Simulation summary

When a (100) slab of tetragonal ordered Zr0.5Ti0.5O2 in I-4m2 (3.9 Å thick film) is calculated with r2SCAN+D3(BJ), the valence band maximum below the vacuum level is 7.49 eV. We ran PET-MAD-S 1.6 (machine-learned potential) on monoclinic BiSbSeTe2 in Cm and found that its volume per atom is 33.5 A^3/atom. When monoclinic HfSi3O8 in C2/m is calculated with HSE06@PBE, the calculated largest energy gap near the Fermi level is 5.513 eV and the calculated highest occupied to lowest unoccupied eigenvalue gap is 5.513 eV. When hexagonal titanium molybdenum silicide (TiMoSi2) in P-6m2 is calculated with PET-OMat-S (machine-learned potential), the compression modulus is 160 GPa. We ran CHGNet 0.3.0 (machine-learned potential) on rhombohedral manganese iron oxide (MnFeO3) in R3c (remark: not the ground state) and found that its volume per atom is 10.8 A^3/atom. When a two-dimensional crystal of orthorhombic PbGePBr in Pmn21 (N = 2 layers) is calculated with rev-vdW-DF2, the electron affinity χ is 4.80 eV. When a (10-10) slab of hexagonal gallium vanadium carbide (GaVC2) in P63mc (5.7 Å thick film) is calculated with optB88-vdW (remark: doubtful: it includes the strain energy of another functional's geometry), the surface energy σ is 1.46 J m-2. We ran DFT-r2SCAN on a (100) slab of orthorhombic niobium tungsten molybdenum silicide (NbWMoSi6) in Fmm2 (9.1 Å thick film) and found that its work function φ is 4.10 eV. When a (110) slab of tetragonal ScAg2 intermetallic in I4/mmm (5.0 Å thick film) is calculated with DFT-r2SCAN, the mean density of states in a window of roughly ±0.2 eV centred on EF is 0.878 states/eV per atom. We ran DFT-PBEsol on a (110) slab of tetragonal ordered Hf0.5Zr0.5O2 in I41/a (5.4 Å thick film) and found that its electron affinity χ is 2.39 eV. We ran DFT (LDA) on a Sb atom occupying a Pb lattice site in orthorhombic scandium lead tantalum oxide (ScPb2TaO6) in Amm2 (1-in-6 replacement) and found that its calculated largest energy gap near the Fermi level is 2.334 eV and its calculated highest occupied to lowest unoccupied eigenvalue gap is 0.000 eV. When the (11-20) surface of BaHfSbBi in R3m (6.6 Å film) is calculated with optB88-vdW, the mean density of states in a window of roughly ±0.2 eV centred on EF is 0.862 states/eV per atom. When a Sb atom occupying a S lattice site (site 1 of 3) in rhombohedral zinc sulfide (ZnS) in R3m (1-in-12 replacement) is calculated with PBEsol+D3 (remark: doubtful: the moment doesn't fit the electron count, so bands are partly filled on this k-mesh), the total spin magnetic moment of the cell is 0.555 μ_B and the maximum local spin moment is 0.264 μ_B. When tetragonal ordered Ba0.5Ca0.5WO4 in I-4 is calculated with DFT-r2SCAN, the volume per atom is 15.0 A^3/atom. We ran DFT-PBEsol on the (11-20) surface of Ge5C in P3m1 (7.5 Å film) (remark: doubtful: the gap is so narrow that the bands may be crossed or inverted) and found that its calculated minimum direct energy gap is 0.053 eV. When a two-dimensional crystal of PtSeS is calculated with HSE03 (remark: doubtful: it includes the strain energy of another functional's geometry), the mixing energy relative to isostructural PtS2 and PtSe2 sheets is 4.746 meV atom⁻¹. We ran DFT-PBEsol on a P atom occupying a Si lattice site in 2H-SiC ((0001)-oriented, in-plane biaxial strain of -0.75%, 1 of 18 sites doped) and found that its substitution energy E_sub is 2.22 eV. When SiSSe in P1 is calculated with DFT-PBEsol, the a-axis length is 5.912 Å, the lattice parameter b is 6.008 Å and the length of lattice vector c is 8.009 Å. When F substituting for O (next to 3 Mg and 3 Zn) in Mg3ZnO4 in R-3m (1 in 16) is calculated with DFT-PBEsol (remark: doubtful), the total spin magnetic moment of the cell is 0.114 μ_B and the maximum local spin moment is 0.007 μ_B. When tetragonal LaSnPb2 intermetallic in P4/mmm is calculated with PBE+D3(BJ), the GH is 27.28 GPa, the polycrystalline Young's modulus (Hill) is 70.38 GPa, the Poisson's ratio (Hill) is 0.290, the polycrystalline longitudinal sound velocity is 3.067 km s⁻¹, the polycrystalline shear wave velocity is 1.669 km s⁻¹ and the Debye temperature ΘD from the average sound velocity is 181.5 K. When monoclinic ordered AgGaSe0.5S1.5 in C2 is calculated with DFT (LDA), the volume per atom is 21.2 A^3/atom. When epsilon-Au3In is calculated with DFT-PBEsol, the mean density of states in a window of roughly ±0.2 eV centred on EF is 0.313 states/eV per atom. We ran DFT-PBE on tetragonal ordered Cd0.2Hg0.8Te in I-4m2 and found that its a-axis length is 4.718 Å, its length of lattice vector c is 33.04 Å, its ρ is 7.011 g/cm³, its average nearest-neighbor distance is 2.878 Å and its shortest nearest-neighbor distance is 2.871 Å. When W3Mo2Si10 in Fmmm is calculated with MACE-MPA-0 (machine-learned potential), the volume per atom is 13.5 A^3/atom. We ran SevenNet-l3i5 (machine-learned potential) on a (001) slab of B33 HfNi in Cmcm (6.0 Å thick film) and found that its surface energy σ is 1.49 J m-2. When Pb substituting for Sb (site 2 of 2) in hexagonal GeSb4Te7 in P-3m1 (1 in 16) is calculated with rVV10, the a-axis length is 4.372 Å, the length of lattice vector c is 23.99 Å, the mean distance between the dopant and its 6 nearest neighbours is 3.235 Å and the relative change in volume per atom is -0.125 %. We ran DFT-PBE on a Pt atom occupying a Pd lattice site (11-fold site) in tetragonal palladium cadmium selenide (Pd5CdSe) in P4/mmm (doped with 5% platinum) and found that its mean density of states in a window of roughly ±0.4 eV centred on EF is 0.383 states/eV per atom. We ran DFT-PBE on the (11-20) surface of WC-type TaC in P-6m2 (7.6 Å film) (remark: doubtful: it includes the strain energy of another functional's geometry) and found that its surface energy σ is 2.61 J m-2. In experiments on TaC (phase not stated), the mean surface energy is 1.29 J/m² (1373 K). We ran DFT-PBEsol on rhombohedral scandium aluminum magnesium oxide (ScAlMgO4) in R3m and found that its calculated bandgap energy is 4.25 eV. We ran DFT-r2SCAN on a (10-10) slab of wurtzite InN in P63mc (9.3 Å thick film) and found that its calculated bandgap energy is 0.48 eV. Experiment gives bulk InN (P63mc) a band gap of 0.69 eV. When a neutral Ta vacancy in cubic ordered Ta0.5Nb0.5Co2 in F-43m (supercell size: 24 atoms, reference: pure elements) is calculated with MACE-MPA-0 (machine-learned potential), the E_f is 2.60 eV. We ran DFT-r2SCAN on orthorhombic rubidium oxide (RbO) in Immm and found that its a-axis length is 4.185 Å, its lattice parameter b is 5.995 Å, its length of lattice vector c is 7.074 Å, its ρ is 3.797 g/cm³, its average nearest-neighbor distance is 2.167 Å and its shortest nearest-neighbor distance is 1.518 Å. Measurements on RbO (Immm) find a = 4.201 Å (experimental cell quoted from Crystal Structures 1, on the paper's own axes) and a density of 3.8 g/cm³ (orthorhombic, 298 K).